First-principles data

Compound, Symmetry, Case, Method, Remark, Result, measured
AlBF4, "I-42m, tetragonal", -, r²SCAN, doubtful: two programs disagree under PBEsol, volume 15.9 A^3/atom, -
TaRuNiCu, "Pmmm, orthorhombic", -, HSE, -, formation enthalpy -0.24 eV per atom, -
LuCoIrGe2, "I-4m2, tetragonal", -, r2SCAN+SOC, -, calculated band gap 0.00 eV, -
ordered AlP0.25As0.75, "R3m, rhombohedral", "ε_biax = +2% in the (0001) plane, all other strains zero", mBJ, -, calculated Eg (direct) 2.540 eV, -
Ag2In3Sn, "Fmm2, orthorhombic", -, r2SCAN-L, -, density of states within about 0.4 eV of the Fermi energy 0.380 states/eV per atom, -
scheelite-type ScVO4, I41/a, +0.75% biaxial strain in the (001) plane, r²SCAN, -, "frequency of the lowest Γ-point optical mode (negative values denote imaginary frequencies) 186.1 cm^-1; relative permittivity εr (electronic contribution, averaged over directions) 5.532; directionally averaged long-wavelength refractive index 2.352; extraordinary minus ordinary refractive index -0.163", -
BaCoNiP2, "I-4m2, tetragonal", -, r2SCAN+rVV10, -, density of states within about 0.2 eV of the Fermi energy 0.573 states/eV per atom; spin polarization ratio near the Fermi energy 12.87 %; maximum local spin moment 1.093 μB, -
CaIrCoSi2, "I-4m2, tetragonal", -, DFT-LDA, -, volume 15.3 A^3/atom, -
MnFeAl2, "P4/mmm, tetragonal", -, HSE, doubtful: it relaxed to a cell whose proportions differ from the given one's by over 8%, C44 71.62 GPa; maximum local spin moment 4.159 μB, -
chalcopyrite-type zinc silicon diphosphide, -, uniaxially strained by -3% along [110], GGA-PBEsol, without LO-TO splitting, maximum zone-center phonon frequency (no LO-TO splitting) 493 cm^-1, unstrained ZnSiP2 (I-42d): highest zone-centre phonon = 494 cm⁻¹ (optical phonon spectroscopy)
HgSn2Se2Te, "P3m1, trigonal", -, rev-vdW-DF2, -, volume 28.6 A^3/atom, -
Ca2In4SO7, "R3m, rhombohedral", -, GGA-PBEsol, -, average electron effective mass 0.27 m₀, -
YLa2Ga3, "P4/mmm, tetragonal", -, HSE, -, calculated band gap 0.00 eV, -
CrTiHfN3, "Imm2, orthorhombic", -, GGA-PBEsol, -, volume 9.8 A^3/atom, -
Ca4H6BrCl, "C2/m, monoclinic", "(010) biaxial strain, ε = +0.75%", r²SCAN, -, εs 13.7, -
LaRu2Si2N, "I4/mmm, tetragonal", -, HISS, -, frequency of the lowest Γ-point optical mode (negative values denote imaginary frequencies) 54.56 cm^-1, -
Ba2AuAs, R3m, -, HSE, doubtful: it includes the strain energy of another functional's geometry, formation enthalpy -1.00 eV per atom, -
VW, "P4/nmm, tetragonal", -, WC, -, density of states within about 0.2 eV of the Fermi energy 0.854 states/eV per atom; average Fermi velocity 5.110 10⁵ m/s, -
Pb2BiI, "R-3m, rhombohedral", -, vdW-DF3-opt2, doubtful: it includes the strain energy of another functional's geometry, formation enthalpy -0.33 eV per atom, -
ZrAuIn, F-43m, -, GGA-PBEsol, -, volume 22.0 A^3/atom, -
Pb4CdSTe4, "R-3m, rhombohedral", -, HSE, -, calculated band gap 0.79 eV, -
Au2AgZn, "P4/mmm, tetragonal", -, GGA-PBEsol, -, C13 140.8 GPa; C33 152.6 GPa; C44 59.91 GPa; direction-averaged ωp 8.551 eV; ωp (basal plane) 8.837 eV; Drude ħω_p (c-axis component) 7.947 eV, -
SrMg2InSn, "I4mm, tetragonal", -, HSE, without LO-TO splitting, maximum zone-center phonon frequency (no LO-TO splitting) 233 cm^-1, -
Ca2Pt2Cd, Immm, -, GGA-PBEsol, -, room-temperature resistivity 10.7 μΩ cm, -
RbVBr6, C2/m, -, PET-OMat-S (machine-learned potential), -, volume 37.1 A^3/atom, -
SrBi2Sc2O7, "R32, rhombohedral", -, r²SCAN, -, average electron effective mass 1.56 m₀, -
ordered Mg0.4Cd0.6Te, "R-3m, rhombohedral", -, r2SCAN+SOC, -, volume 27.5 A^3/atom, -
ordered ZnSe0.5Te0.5, "P3m1, trigonal", -, MACE-MPA-0 (machine-learned potential), -, frequency of the lowest Γ-point optical mode (negative values denote imaginary frequencies) 33.27 cm^-1, -
Pd3Au, I4/mmm, -, HSE, without LO-TO splitting, maximum zone-center phonon frequency (no LO-TO splitting) 195 cm^-1, -
MgCd2S3, "P-3m1, trigonal", "(0001) biaxial strain, ε = +3%", GGA-PBEsol, without LO-TO splitting, maximum zone-center phonon frequency (no LO-TO splitting) 295 cm^-1, -
SrCaAg4S4, "C2/m, monoclinic", using the BaCaAg4S4 cell parameters, DD-RSH-CAM, -, calculated Eg (direct) 2.163 eV, -
HfZrSnTe6, "P312, trigonal", -, optB88-vdW, -, volume 33.1 A^3/atom, -